Compound; Space group; System; Method; Remark; net spin moment [μ_B/atom]; measured
Mn-Ni-Al compound MnNi₂Al₅; I4/mmm, #139; -; PBEsol+SOC; -; 0.3; -
Mo-Co-Ir compound Mo₁₂Co₃Ir; Fm-3, #202; -; r2SCAN; -; 0.4; -
FePd2Cu; I4/mmm; spins parallel; r2SCAN; -; 1.0; -
V₅TaSiC₃; P3m1, #156; -; LDA; -; 0.0; -
Mn2IrCo3Ga2; P-4m2; -; mBEEF; -; 1.2; -
VFeIrNi; Pmmm; -; r2SCAN; doubtful; 0.4; -
Ca₂CoWO₆ (calcium cobalt tungsten oxide); P2₁/c, #14; antiferromagnetic order between adjacent (001) planes; PBEsol; -; 0.0; -
Mn₂Rh₃As (manganese rhodium arsenide); P-3m1, #164; with the lattice vectors of Mn₂Rh₃Sb; r2SCAN; -; 1.7; -
fcc nickel; -; -; PBEsol; -; 0.6; saturation moment per atom = 0.6 μB (fcc)
CuMnO₂ (copper manganese oxide); P-1, #2; -; WC; -; 0.0; -
Nb2CrPt9; P63/mmc; -; PBE; -; 0.3; -
RuNi2Pt2Pd; P4/mmm; +2% biaxial strain in the (001) plane; PBEsol; -; 0.2; -
VSi₂C₃; Cm, #8; -; r2SCAN; -; 0.2; -
PbMnZnF6; P312; -; TPSSh; -; 0.6; -
MgReS₄ (magnesium rhenium sulfide); Cmmm, #65; -; MGGAC; -; 0.2; -
NiNa2Mn2O6; R3; on the lattice of NiAg2Mn2O6; HSE06; -; 0.2; -
Cr-Al compound CrAl; Fd-3m, #227; +1.5% (110) biaxial strain; LDA; -; 0.0; -
cobalt metastannate; R-3, #148; [0001] axis strained uniaxially by -3%; TPSS; -; 0.6; -
ZrFe₂Sb (zirconium iron antimonide); P6₃/mmc, #194; -; PBEsol+SOC; not the ground state; 0.7; -
Ta-Co-Ti compound TaCo₆Ti₅; Cmmm, #65; at 10 gigapascals; mTASK; doubtful; 0.5; -
U-Ni-Al compound U₂Ni₃Al; P6₃/mmc, #194; [11-20] axis strained uniaxially by +2.4%; r2SCAN; -; 0.6; -
Mn2CoSn; F-43m; at 10 GPa; r2SCAN; -; 2.2; Mn2CoSn (F-43m) at ambient pressure: saturation moment per atom = 0.745 μB (polycrystal, 5 K, SQUID)
Mg-Y-Ni compound MgY₂Ni₉; R3m, #160; -; r2SCAN; -; 0.2; -
CrFe5Al4; P4/mmm; +2.25% uniaxial strain along [001], other dimensions held; PBEsol; doubtful; 0.1; -